With HSE06, we obtain for Mg2Sn3O8 (P63mc) a calculated largest spacing between adjacent energy levels near the Fermi level of 3.904 eV and a calculated ε(lowest unoccupied) − ε(highest occupied) of 3.904 eV.

Calculations on neutral F_i in elemental silicon (I-43m, No. 217) (46-atom cell) with PBE yield a calculated largest spacing between adjacent energy levels near the Fermi level of 0.781 eV and a calculated ε(lowest unoccupied) − ε(highest occupied) of 0.000 eV. In experiments on undoped Si (diamond cubic, Fd-3m), the band gap is 1.12 eV (300 K, absorptance spectroscopy with Tauc analysis).